Computed values

With PET-OMat-S (machine-learned potential), we obtain for the praseodymium nickel titanium oxide Pr₂NiTiO₆ (Fm3̄m) a bulk modulus of 172 GPa.
Calculations on 2H-molybdenum diselenide (at 1 GPa) with rev-vdW-DF2 yield a bulk modulus of 58 GPa. Measurements on MoSe2 (P63/mmc) at ambient pressure find a bulk modulus of 45.7 GPa.
Calculations on AgZn intermetallic (R3̄m) with r²SCAN yield a bulk modulus of 104 GPa.
With PBEsol, we obtain for Ce3ZrO8 (C2/m) a bulk modulus of 205 GPa.
Calculations on AlIn₃SbP₃ (R3m) with MACE-MPA-0 (machine-learned potential) yield a bulk modulus of 64 GPa.
Calculations on the indium gallium aluminum phosphide In₆GaAlP₈ (Pm) with GFN1-xTB (tight binding) yield a bulk modulus of 69 GPa.
With PBEsol, we obtain for the yttrium aluminum nitride YAlN₂ (R3̄m) a bulk modulus of 198 GPa.
With SevenNet-l3i5+D3(BJ) (machine-learned potential), we obtain for SnGeSb4Se8 (P1) a bulk modulus of 31 GPa.
Calculations on the titanium hafnium niobium oxide TiHf₂NbO₈ (Pmmm) with SevenNet-0 (machine-learned potential) yield a bulk modulus of 206 GPa.
Calculations on B1 indium(III) nitride with PBEsol yield a bulk modulus of 181 GPa. In experiments on it, the bulk modulus is 163 GPa (rock-salt, high-pressure phase, zero-pressure value, energy-dispersive XRD).
Calculations on the scandium gallium aluminum oxide ScGaAl₂O₆ (R3) with MACE-MPA-0+D3(BJ) (machine-learned potential) yield a bulk modulus of 211 GPa.
Calculations on cubic perovskite RbMgF3 (Pm-3m) with r²SCAN yield a bulk modulus of 79 GPa.
With PET-OMat-S (machine-learned potential), we obtain for Zn₂AsBr (R3m) (remark: doubtful: it relaxed to a cell whose proportions differ from the given one's by over 8%) a bulk modulus of 24 GPa.
Calculations on Ge (Ia-3) with PBEsol yield a bulk modulus of 65 GPa. In experiments on Ge (Fd-3m), the bulk modulus is 77.2 GPa (isothermal).
With PBE, we obtain for NbAs (niobium arsenide) (I4₁md) a bulk modulus of 163 GPa. In experiments on it, the bulk modulus is 180 GPa (tetragonal, high-pressure XRD).
With PBEsol, we obtain for osbornite (titanium mononitride) a bulk modulus of 302 GPa. In the lab, it shows a bulk modulus of 292 GPa.
Calculations on CSi₇ (Pm) with r²SCAN yield a bulk modulus of 108 GPa.
Calculations on PtSi₅C₅Sn (P3m1) with MACE-MPA-0 (machine-learned potential) yield a bulk modulus of 166 GPa.
With PET-OMat-S (machine-learned potential), we obtain for the titanium palladium nickel silicide Ti₂PdNiSi₄ (Pm) a bulk modulus of 143 GPa.
With LDA, we obtain for In₂PSb (P4̄m2) a bulk modulus of 57 GPa.
Calculations on Mg₂Si (magnesium silicide) (Fm3̄m) with SevenNet-l3i5 (machine-learned potential) yield a bulk modulus of 57 GPa. When Mg2Si (Fm-3m) is measured, the bulk modulus is 55 GPa.
Calculations on the yttrium scandium aluminum nitride Y₆ScAlN₈ (P2/m) with PET-MAD-S 1.6 (machine-learned potential) yield a bulk modulus of 159 GPa.
With MACE-MPA-0 (machine-learned potential), we obtain for RuCo2Ni (P4/mmm) a bulk modulus of 224 GPa.
With PET-MAD-S 1.6 (machine-learned potential), we obtain for trigonal selenium (P3₁21) a bulk modulus of 8 GPa. In experiments on it, the bulk modulus is 9.1 GPa (hexagonal, 298 K).
With PBEsol, we obtain for SnHfO4 (P-421m) a bulk modulus of 206 GPa.
Calculations on Pb₃HgSTe₃ (P3m1) with PET-OMat-S (machine-learned potential) yield a bulk modulus of 21 GPa.
With PET-MAD-S 1.6 (machine-learned potential), we obtain for Hf2Ti2CN3 (R-3m) a bulk modulus of 240 GPa.
With MACE-MPA-0 (machine-learned potential), we obtain for Co₃PdMn₂ intermetallic (P3m1) a bulk modulus of 120 GPa.
With PBE+D3(BJ), we obtain for the indium gallium oxide InGaO₃ (P6₃/mmc) a bulk modulus of 173 GPa.
With r²SCAN+D3(BJ), we obtain for Al4TeSe2S (P3m1) (on the lattice of Ga4TeSe2S) a bulk modulus of 36 GPa.
Calculations on the zirconium molybdenum nitride ZrMo₃N₄ (P3̄m1) with SevenNet-0 (machine-learned potential) yield a bulk modulus of 337 GPa.
With PET-OMat-S (machine-learned potential), we obtain for Ti₃Si₃N₈ (R3) a bulk modulus of 196 GPa.